compound	space group	system	functional	remark	result	experiment
YbNaS₂	R3̄m	-	DFT-r2SCAN	in a magnetic state that probably isn't this functional's lowest, since another run in it finds one of lower formation energy	E_f -1.82 eV per atom	-
BaY2ZnO5	Pnma	-	r2SCAN+rVV10	-	calculated smallest direct gap 3.62 eV	-
BiPS4	Ibca	-	B3LYP	-	cell volume per atom 27.9 Å^3/atom	volume = 24.13 Å³/atom (diffraction)
Sr2SnS3F2	Pnma	-	BLYP	-	calculated bandgap 1.87 eV	Sr2SnS3F2 (orthorhombic): band gap = 3.06 eV
AlNb₂C MAX phase	-	-	BEEF-vdW	-	elastic tensor component C33 297 GPa; elastic tensor component C44 141 GPa; elastic tensor component C66 109 GPa	-
post-perovskite PtCaO₃	-	-	HSEsol	-	calculated bandgap 3.18 eV	-
Mo	-	-	optB86b-vdW	-	B_0 270 GPa	bulk modulus = 259.77 GPa (cubic, 298 K)
rock-salt AgBr	-	using the r²SCAN-relaxed structure	DFT-HSE06	-	calculated bandgap 2.03 eV	band gap = 2.71 eV